Calculated properties

[GGA-PBEsol] Ba₂C₄CaMgO₁₂ in Pm, monoclinic: lowest optical phonon frequency at Γ (imaginary shown as negative) = -59.59 cm-1, mean electronic dielectric constant ε∞ = 2.922, directionally averaged long-wavelength refractive index = 1.709
[GGA-PBEsol] FeSi in Pm-3m: cell volume per atom = 10.2 Å^3/atom
[r²SCAN] Rb2PdOSe in Imm2, +1.8% shear strain between [010] and [001] (remark: without LO-TO splitting): highest-frequency Γ mode without LO–TO splitting = 417 cm-1
[HSE] Mg2AlNO2 in Cmc21 (remark: doubtful): hole effective mass (harmonic mean over directions) = 4.551 m0
[GGA-PBEsol] Co₂NNiZn in P4/mmm, tetragonal: density of states within about 0.4 eV of the Fermi energy = 0.967 states/eV per atom, spin polarisation of the electronic states near the Fermi level = -13.90 %, maximum zone-centre vibrational frequency of the computational cell = 733.8 cm-1, maximum local spin moment = 0.531 μ_B
[HISS] InSrZn₂ in F-43m, cubic: lowest optical phonon frequency at Γ (imaginary shown as negative) = 74.25 cm-1
[GGA-PBEsol] AlNbO4 in P21212: ΔEf = -2.82 eV per atom
[GGA-PBEsol] B20 AlPt in P2₁3, cubic, -0.8% biaxial strain in the (111) plane: density of states within about 0.2 eV of the Fermi energy = 0.199 states/eV per atom, strain energy = 1.811 meV per atom, mean biaxial stress (tension positive) = -2.555 GPa
[r²SCAN] As₄Ca₃Cu₂Mg₂ in P-3m1, trigonal: cell volume per atom = 21.3 Å^3/atom
[LDA] NiPtTiZn in I-4m2, tetragonal: average vF = 1.547 10⁵ m/s
[GGA-PBEsol] Al₂Be₂N₃P₃Si₂ in P1, triclinic (remark: doubtful: differences from other cells or methods may come from unequal k-meshes, smearings or other settings): mean electronic dielectric constant ε∞ = 8.947
[vdW-DF3-opt2] KLiMgTe₂ in P3m1, trigonal: electron effective mass = 0.21 m0
[GGA-PBEsol] Ag3NbS2Te2 in Cmm2: ε(0) = 7.2
[HISS] CGe₆Si in R3m, rhombohedral, -1% uniaxial strain along [0001]: cell volume per atom = 19.2 Å^3/atom
[PET-MAD-S 1.6 (machine-learned potential)] SeSi₂TeZr₂ in P4mm, tetragonal: G_VRH = 41.30 GPa, polycrystalline Young's modulus (Hill) = 96.08 GPa, elastic constant C11 = 175.2 GPa, elastic constant C12 = 49.40 GPa, elastic constant C13 = 28.15 GPa, elastic constant C33 = 29.43 GPa
[r²SCAN] cubic antiperovskite Ca3GeO in Pm-3m: cell volume per atom = 20.8 Å^3/atom [observed: volume = 21.14 Å³/atom (diffraction)]